First-principles data

pyrite-type GeN<sub>2</sub>, arsenic dopant on a nitrogen site, 1 of 16 replaced / mBEEF / calculated largest energy gap near the Fermi level: 1.569 eV / calculated HOMO-LUMO energy gap ΔE<sub>HL</sub>: 1.569 eV
hexagonal GaTe, scandium dopant on a tellurium site, 1 of 16 replaced / r2SCAN+D3(BJ) / calculated largest energy gap near the Fermi level: 0.264 eV / calculated HOMO-LUMO energy gap ΔE<sub>HL</sub>: 0.000 eV; vs observed: GaTe (P63/mmc): smallest direct gap = 1.45 eV (film, optical transmission)
K<sub>4</sub>Ag<sub>2</sub>SbBi (Amm2, orthorhombic), neutral missing bismuth atom, 32-atom supercell / DD-PBE0 / calculated largest energy gap near the Fermi level: 0.607 eV / largest atomic spin magnetic moment: 0.043 Bohr magnetons
rhombohedral Bi<sub>2</sub>Se<sub>3</sub>, scandium dopant on a bismuth site, dopant: Sc, 25% / HSE06 hybrid DFT / calculated largest energy gap near the Fermi level: 1.186 eV / calculated HOMO-LUMO energy gap ΔE<sub>HL</sub>: 1.186 eV; vs observed: undoped Bi2Se3 (rhombohedral, R-3m): band gap = 0.3 eV (single crystal)
HfSnO<sub>4</sub> (Cmmm, orthorhombic), neutral interstitial hydrogen atom, 48-atom supercell / HSE06 hybrid DFT / calculated largest energy gap near the Fermi level: 4.029 eV / calculated HOMO-LUMO energy gap ΔE<sub>HL</sub>: 0.000 eV
NbSe<sub>2</sub>ICl (P-1, triclinic), sulfur dopant on a chlorine site, 1 of 6 replaced / r2SCAN+D3(BJ) / calculated largest energy gap near the Fermi level: 0.613 eV / calculated HOMO-LUMO energy gap ΔE<sub>HL</sub>: 0.613 eV
In<sub>3</sub>Ga<sub>3</sub>AlSb<sub>7</sub> (Cm, monoclinic), cadmium dopant on an indium site (site 2 of 3), 1 of 9 replaced / r2SCAN+rVV10 / calculated largest energy gap near the Fermi level: 0.404 eV / calculated HOMO-LUMO energy gap ΔE<sub>HL</sub>: 0.000 eV
In<sub>2</sub>AlAs<sub>3</sub> (P6<sub>3</sub>mc, hexagonal), cadmium dopant on an indium site (site 1 of 2), 1 of 16 replaced / HSEsol (remark: doubtful) / calculated largest energy gap near the Fermi level: 0.749 eV / total magnetic moment per cell: 0.000 Bohr magnetons / largest atomic spin magnetic moment: 0.000 Bohr magnetons
GeSi<sub>8</sub>C (Cm, monoclinic), tin dopant on a silicon site (site 5 of 8), dopant: Sn, 2.08% / HISS+SOC / calculated largest energy gap near the Fermi level: 0.598 eV / calculated HOMO-LUMO energy gap ΔE<sub>HL</sub>: 0.598 eV
HgIn4P4S (R3m), Ge substituting for In (site 2 of 4), 1 in 16 / r2SCAN meta-GGA / calculated largest energy gap near the Fermi level: 0.558 eV / calculated HOMO-LUMO energy gap ΔE<sub>HL</sub>: 0.000 eV
Al3P2As (Cmc21) / PBEsol+D3(BJ) / calculated largest energy gap near the Fermi level: 1.695 eV / calculated HOMO-LUMO energy gap ΔE<sub>HL</sub>: 1.695 eV
NaZnP (P6<sub>3</sub>/mmc, hexagonal) / r2SCAN+D4 / calculated largest energy gap near the Fermi level: 1.714 eV / calculated HOMO-LUMO energy gap ΔE<sub>HL</sub>: 1.714 eV
ordered In<sub>0.125</sub>Ga<sub>0.625</sub>Al<sub>0.25</sub>N (P-4m2, tetragonal), oxygen dopant on a nitrogen site (next to 1 Al and 3 Ga), 1 of 16 replaced / DFT (PBEsol) / calculated largest energy gap near the Fermi level: 1.570 eV / calculated HOMO-LUMO energy gap ΔE<sub>HL</sub>: 0.000 eV
Mg3Pb3P2TeO14 (P321), Ge substituting for P, 1 in 4 / r2SCAN meta-GGA / calculated largest energy gap near the Fermi level: 3.778 eV / calculated HOMO-LUMO energy gap ΔE<sub>HL</sub>: 0.000 eV; vs observed: undoped Mg3Pb3P2TeO14 (trigonal, P321): band gap = 4.96 eV
CaPbTi<sub>2</sub>O<sub>6</sub> (P4mm, tetragonal), neutral calcium-on-titanium antisite (site 2 of 2), 40-atom supercell / HSE06 hybrid DFT (remark: doubtful: the moment doesn't fit the electron count, so bands are partly filled on this k-mesh) / calculated largest energy gap near the Fermi level: 2.756 eV / calculated HOMO-LUMO energy gap ΔE<sub>HL</sub>: 0.000 eV / total magnetic moment per cell: 1 Bohr magnetons / largest atomic spin magnetic moment: 0.311 Bohr magnetons
6H-SiC (P63mc), Cu substituting for Si (site 1 of 3), 1 in 24 / r2SCAN meta-GGA (remark: doubtful: the moment doesn't fit the electron count, so bands are partly filled on this k-mesh) / calculated largest energy gap near the Fermi level: 0.913 eV / calculated HOMO-LUMO energy gap ΔE<sub>HL</sub>: 0.000 eV; vs observed: undoped SiC (6-layer polytype, P63mc): band gap = 3.02 eV (an indirect gap, less the exciton's binding energy, at 4.2 K, by photoluminescence)